When K4IClBr2 (I-4) is calculated with GW (G0W0@r²SCAN), the calculated lowest direct bandgap is 6.838 eV.

When CaHgO2 (R-3m) (+3% uniaxial strain along [11-20]) is calculated with HSE, the calculated lowest direct bandgap is 4.288 eV, the E(ε) − E(0) is 3.371 meV per atom and the uniaxial stress (tension positive) is 2.185 GPa.

As measured, unstrained ZnSe (zincblende, F-43m) has a band gap of 2.82 eV (direct). When cubic ZnSe ([110] axis strained uniaxially by +2.25%) is calculated with GGA-PBEsol, the calculated lowest direct bandgap is 1.143 eV.

When K<sub>4</sub>NiP<sub>2</sub>S<sub>8</sub> (P-1) is calculated with evGW@r²SCAN, the calculated lowest direct bandgap is 4.296 eV.

We ran rVV10 on Mg<sub>3</sub>BN<sub>3</sub> (P6<sub>3</sub>/mmc) ((0001) plane strained biaxially by +1.5%, remaining dimensions unchanged) and found that its calculated lowest direct bandgap is 1.180 eV.

When unstrained As2Te3 (C2/m) is measured, the band gap is 0.43 eV. When monoclinic As<sub>2</sub>Te<sub>3</sub> ((001) plane strained biaxially by +2%, remaining dimensions unchanged) is calculated with HSE06+D3, the calculated lowest direct bandgap is 0.804 eV, the E(ε) − E(0) is 4.540 meV per atom and the direction-averaged in-plane stress σ<sub>ip</sub> (positive for tension) is 1.246 GPa.

When InGa<sub>4</sub>AlN<sub>6</sub> (P3m1) is calculated with r²SCAN, the calculated lowest direct bandgap is 1.443 eV.

We ran ωB97X on ZnZrF<sub>6</sub> (R-3) (+1.6% strain along the [0001] axis, no transverse cell relaxation) and found that its calculated lowest direct bandgap is 14.20 eV.

We ran HSE on Zr3GeO8 (P-43m) (on the lattice of Zr3SnO8) and found that its calculated lowest direct bandgap is 5.558 eV.

We ran LDA+U on CuAgB2S2Se2 (C2) (-1.6% biaxial strain in the (010) plane) and found that its calculated lowest direct bandgap is 1.912 eV.

We ran AM05 on ZrNH (F-43m) and found that its calculated lowest direct bandgap is 1.763 eV.

We ran r²SCAN on LaCu<sub>2</sub>InO<sub>4</sub> (P-3m1) (under biaxial strain of +3% in the (0001) plane) and found that its calculated lowest direct bandgap is 0.701 eV.